{"formula": "SiPdGe", "sg": "P31m, trigonal", "xc": "PET-OMAD-S (machine-learned potential)", "remark": "without LO-TO splitting", "highest phonon wavenumber at q = 0 (without LO–TO splitting) [cm-1]": 333}
{"formula": "InSbCl3I3", "sg": "P3, trigonal", "xc": "MACE-MPA-0+D3(BJ) (machine-learned potential)", "remark": "without LO-TO splitting", "highest phonon wavenumber at q = 0 (without LO–TO splitting) [cm-1]": 245}
{"formula": "TlAsS2", "sg": "R-3m, rhombohedral", "xc": "PET-OMat-S (machine-learned potential)", "remark": "without LO-TO splitting", "highest phonon wavenumber at q = 0 (without LO–TO splitting) [cm-1]": 251}
{"formula": "cinnabar-type HgTe", "case": "same cell size and shape as CdTe", "xc": "PBEsol", "remark": "without LO-TO splitting", "highest phonon wavenumber at q = 0 (without LO–TO splitting) [cm-1]": 164, "measured": "HgTe (zinc blende, F-43m): highest zone-centre phonon 116 cm⁻¹ (film, 1.5 K, resonant Raman scattering)"}
{"formula": "In3PAs2", "sg": "Imm2, orthorhombic", "xc": "PBEsol", "remark": "without LO-TO splitting", "highest phonon wavenumber at q = 0 (without LO–TO splitting) [cm-1]": 306}
{"formula": "LaHgAl3", "sg": "I4mm", "xc": "r2SCAN", "remark": "without LO-TO splitting", "highest phonon wavenumber at q = 0 (without LO–TO splitting) [cm-1]": 343}
{"formula": "Li2ZrN2", "sg": "P-3m1, trigonal", "xc": "SevenNet-l3i5+D3(BJ) (machine-learned potential)", "remark": "without LO-TO splitting", "highest phonon wavenumber at q = 0 (without LO–TO splitting) [cm-1]": 608}
{"formula": "Ti2AgCu", "sg": "P4mm", "xc": "EAM (force field)", "remark": "doubtful: it relaxed to a cell whose proportions differ from the given one's by over 8%; without LO-TO splitting", "highest phonon wavenumber at q = 0 (without LO–TO splitting) [cm-1]": 264}